First-principles data

ordered BeSe0.25Te0.75 (P-4m2) by PBEsol → ΔEf -0.44 eV atom⁻¹
ScSn2TaO6 (Pmm2) by LAK (remark: doubtful: it includes the strain energy of another functional's geometry) → ΔEf -2.58 eV atom⁻¹
NiCo3RuSi10 (Imm2) by rSCAN (remark: doubtful: it includes the strain energy of another functional's geometry) → ΔEf -0.37 eV atom⁻¹
AlGa3In2Sb6 (Cm) by SevenNet-l3i5 (machine-learned potential) → ΔEf -0.13 eV atom⁻¹
TaHfGe2 (P4/mmm) by rSCAN (remark: doubtful: it includes the strain energy of another functional's geometry) → ΔEf -0.31 eV atom⁻¹
SnZnCu2O4 (P4mm) by LDA (remark: doubtful: it includes the strain energy of another functional's geometry) → ΔEf -0.96 eV atom⁻¹
SnSrRb2Br6 (P21/c) by SevenNet-0 (machine-learned potential) → ΔEf -1.72 eV atom⁻¹
TaSiC2 (P3m1) by PBE (remark: doubtful: it includes the strain energy of another functional's geometry) → ΔEf 0.02 eV atom⁻¹
silver dithionate (P21/m) by MACE-MPA-0+D3(BJ) (machine-learned potential) → ΔEf -0.73 eV atom⁻¹
TiNbN2 (P-6m2) by PBEsol → ΔEf -1.51 eV atom⁻¹
In2SnTe4, 2D slab by LDA (remark: doubtful: it includes the strain energy of another functional's geometry) → ΔEf -0.19 eV atom⁻¹
In3PNSb (Imm2) by PBE → ΔEf 0.12 eV atom⁻¹
KScF4 (I-4m2) by PET-MAD-S 1.6+D3(BJ) (machine-learned potential) → ΔEf -3.76 eV atom⁻¹
Lu3Pt2PdBi3 (Imm2) by PET-OMat-S (machine-learned potential) → ΔEf -0.94 eV atom⁻¹
HfTa2C3 (I4/mmm) by PBEsol → ΔEf -0.80 eV atom⁻¹
HfTiO4 (P21/m) by r2SCAN → ΔEf -3.58 eV atom⁻¹ [experimental value: HfTiO4 (orthorhombic alpha-PbO2 type, disordered, Pbcn): formation enthalpy -2034 kJ/mol (powder, 298 K, oxide-melt solution calorimetry with tabulated oxide enthalpies)]
Pt2Sb (P4/nmm) by PBE → ΔEf -0.19 eV atom⁻¹
TaHfC2 (R-3m) by PBEsol → ΔEf -0.88 eV atom⁻¹
MgSnZn4O6 (P3m1) by PW91 (remark: doubtful: it includes the strain energy of another functional's geometry) → ΔEf -1.56 eV atom⁻¹
InGa2BN4 (P3m1) by PET-OMat-S (machine-learned potential) → ΔEf -0.16 eV atom⁻¹
Ta4MnP (P4/mcc) by PBE → ΔEf -0.35 eV atom⁻¹
Ga6AlSb7 (R3) by BLYP (remark: doubtful: it includes the strain energy of another functional's geometry) → ΔEf -0.24 eV atom⁻¹
SnZrSr2O6 (Pmna) by SevenNet-l3i5 (machine-learned potential) → ΔEf -2.73 eV atom⁻¹
TiFe5La3O14 (P321) by PBE+U → ΔEf -2.67 eV atom⁻¹
PtZnGe2 (Pnnm) by PBE (remark: doubtful: it includes the strain energy of another functional's geometry) → ΔEf -0.18 eV atom⁻¹
Ge3Ti5C5Sn3 (P3m1) by LDA (remark: doubtful: it includes the strain energy of another functional's geometry) → ΔEf 0.34 eV atom⁻¹
CdNa2Se2O6 (R-3m) by PBE+D3(BJ) (remark: doubtful: it includes the strain energy of another functional's geometry) → ΔEf -1.20 eV atom⁻¹
NiAs-type nickel(II) telluride (P63/mmc) by PBE → ΔEf -0.19 eV atom⁻¹ [experimental value: formation enthalpy -8.52 kcal/mol (NiAs type, 298 K)]
nickel monosilicide (Pmmn) by PBEsol → ΔEf -0.55 eV atom⁻¹ [experimental value: NiSi (Pnma): formation enthalpy -20.5 kcal/mol, or -0.444 eV/atom (298 K, listed as formation energy)]
CrAu2ScO4 (P-3m1) by r2SCAN (remark: doubtful: it includes the strain energy of another functional's geometry) → ΔEf -2.00 eV atom⁻¹
ordered PtS0.5Se1.5 (P21/m) by rev-vdW-DF2 → ΔEf -0.40 eV atom⁻¹
NbCrCN (R3m) by PBEsol → ΔEf -0.58 eV atom⁻¹